According to BLYP, orthorhombic SrPbO3 [Pnma] has a volume per atom of 16.0 A^3/atom. Measurements on it find a volume of 14.54 Å³/atom (diffraction).
According to BEEF-vdW, α-FeP4 has an a-axis lattice constant of 4.634 Å, a b-axis lattice constant of 13.718 Å, a lattice parameter c of 7.037 Å and a β of 101.51 degrees.
According to revPBE+D3, AlB2-type TiB2 [#191] has a bulk modulus of 275 GPa. In experiments on it, the bulk modulus is 247.5 GPa.
At the HSE06 level, BaV6O11 [#194] shows a volume per atom of 10.9 A^3/atom.